Simulation summary

At the rev-vdW-DF2 level, Hf2Zr2Se7Te (space group Pm) (+1.5% uniaxial strain along [100]) shows a volume of 25.9 Å³/atom.
According to rVV10, monoclinic C₈H₂₀Cl₄Se₂Sn (space group P2₁/c, no. 14) (at 2 gigapascals) has a volume of 10.5 Å³/atom. Experimentally, C8H20Cl4Se2Sn (P21/c) at ambient pressure has a volume of 11.92 Å³/atom (120 K, diffraction).
At the HISS level, monoclinic C₄H₈N₂S₂ (space group C2/c, no. 15) shows a computed energy band gap of 5.51 eV.
According to PET-OMat-S (machine-learned potential), cubic HfAg₄Zn (space group F-43m, no. 216) has a heat of formation of 0.16 eV per atom.
According to GGA-PBEsol, CaSb2O4 (space group I4/mmm) has a lowest q = 0 optical phonon frequency ν_opt (minus sign if imaginary) of -192.4 cm⁻¹, a mean clamped-ion dielectric constant of 7.575 and a long-wavelength refractive index n∞ averaged over polarisation directions of 2.752.
At the LC-ωPBE level, MgCdHg2Se4 (space group P-1) (-2.4% biaxial strain in the (010) plane) shows a computed direct gap Eg,dir of 6.655 eV.
At the PBEsol+DMFT level, hexagonal V₄ZnC₂As (space group P-6m2, no. 187) (under uniaxial strain of -1.5% in the [11-20] direction) shows a largest local d moment surviving at long times in the paramagnet of 0.145 Bohr magnetons, a largest instantaneous d-shell moment m_inst of 1.808 Bohr magnetons and a quasiparticle mass enhancement 1/Z of 1.212.
At the revTPSS level, monoclinic TaNb₄MoC₃ (space group Cm, no. 8) (remark: doubtful: it includes the strain energy of another functional's geometry) shows a heat of formation of -0.56 eV per atom.
At the WC+SOC level, tetragonal Zn₃Se₂Te (space group I-4m2, no. 119) (+3% [100] uniaxial strain, lateral dimensions fixed) shows a hole effective mass (harmonic mean over directions) of 0.128 mₑ.
At the SevenNet-0 (machine-learned potential) level, VFe2 (space group I4/mmm) shows a B0 of 209 GPa.
At the GGA-PBEsol level, monoclinic Cs₂Mg₂KTlTe₄ (space group Cm, no. 8) (sheared by +4.5% between the [100] and [010] axes) (remark: doubtful) shows an effective mass of electrons of 0.41 mₑ.
According to TM, rock-salt SnTe (under uniaxial strain of +1.5% in the [111] direction) has a volume of 31.1 Å³/atom. In the lab, unstrained SnTe (Fm-3m) shows a volume of 31.11 Å³/atom (diffraction).
According to MACE-MPA-0 (machine-learned potential), tetragonal Sc₂Rh₄Ag₂B (space group I4/mmm, no. 139) has a B0 of 146 GPa.
According to rVV10, triclinic C₁₀H₁₀Cl₂HgN₆O₂ (space group P-1, no. 2) (remark: without LO-TO splitting) has an ω_max(Γ) of 3431 cm⁻¹.
According to LDA, Sr2MgSn3 (space group Cm) has a density of states N(E) averaged over approximately EF ± 0.2 eV of 0.289 states/eV per atom.
At the PBEsol+SOC level, Sc2MnCuSi4 (space group Amm2) shows a computed energy band gap of 0.00 eV.
According to r2SCAN+D3(BJ), trigonal ZrSe₂O₆ (space group P-3m1, no. 164) (+3% equibiaxial strain in (0001), other strain components zero) has a hole effective mass (harmonic mean over directions) of 1.779 mₑ and a half-trace of the in-plane stress tensor (compression negative) of 5.861 GPa.
At the WC level, bcc Pd shows a density of states N(E) averaged over approximately EF ± 0.2 eV of 1.234 states/eV per atom and a mean magnitude of the group velocity on the Fermi surface of 4.967 10⁵ m/s.
According to GGA-PBEsol, V2NiAl2B2 (space group Cmmm) (-3% biaxial strain in the (001) plane) has a volume of 10.1 Å³/atom.
At the r²SCAN level, monoclinic SrSn₂ (space group C2/m, no. 12) shows a heat of formation of -0.59 eV per atom.
According to r²SCAN, tetragonal ordered EuRhAl₄Si₀.₅Ge₁.₅ (space group I4mm, no. 107) (at 4 gigapascals) has a computed energy band gap of 0.00 eV.
At the GLLB-SC level, trigonal SrPbH₂O₂ClBr (space group P3m1, no. 156) (under uniaxial strain of -0.8% in the [11-20] direction) shows an effective mass of electrons of 0.61 mₑ.
According to r²SCAN, orthorhombic ordered In₀.₂₅Al₀.₇₅As₀.₂₅Sb₀.₇₅ (space group Pmm2, no. 25) has a vt (polycrystal) of 2.625 km/s and a Debye temperature from elastic wave velocities of 282.8 K.
According to GAM, rhombohedral CaLa₂CoO₆ (space group R-3, no. 148) has a volume of 13.5 Å³/atom.
According to HSE06+D3, monoclinic C₆Cl₆ (space group P2₁/c, no. 14) (remark: doubtful) has a hole effective mass (harmonic mean over directions) of 3.487 mₑ.
At the AM05 level, tetragonal ordered SrHg₁.₅Zn₀.₅Ga₂ (space group P-4m2, no. 115) shows a density of states N(E) averaged over approximately EF ± 0.2 eV of 0.340 states/eV per atom.
According to CHGNet 0.3.0 (machine-learned potential), rhombohedral AlFeO₃ (space group R3c, no. 161) (remark: not the ground state) has a volume of 9.6 Å³/atom. In experiments on AlFeO3 (Pna21), the volume is 9.85 Å³/atom (298 K, diffraction).
At the GGA-PBEsol level, cubic CoCuAs (space group F-43m, no. 216) shows a density of states N(E) averaged over approximately EF ± 0.2 eV of 0.872 states/eV per atom, a mean magnitude of the group velocity on the Fermi surface of 4.299 10⁵ m/s, a Hill shear modulus of 32.51 GPa, a Hill Young's modulus EH of 91.23 GPa, a stiffness matrix element C11 of 180.2 GPa and a stiffness matrix element C12 of 145.1 GPa.
At the r²SCAN level, tetragonal MgAg₂SnSe₄ (space group I-42m, no. 121) shows a hole effective mass (harmonic mean over directions) of 0.232 mₑ.
At the WC level, tetragonal MnPdN₂ (space group I-42d, no. 122) (-3.6% [100] uniaxial strain, lateral dimensions fixed) shows a density of states N(E) averaged over approximately EF ± 0.2 eV of 0.708 states/eV per atom.
At the r²SCAN level, tetragonal Zr₂PdCu (space group P4/mmm, no. 123) shows a density of 8.170 g/cm³, a mean nearest-neighbor separation of 2.842 Å, a lattice parameter a of 3.332 Å, a c lattice constant of 6.451 Å and an average Zr-site bond length (8 nearest neighbors) of 2.856 Å.
At the GGA-PBEsol level, rhombohedral BAl₄P₄As (space group R3m, no. 160) shows a hole effective mass (harmonic mean over directions) of 0.329 mₑ.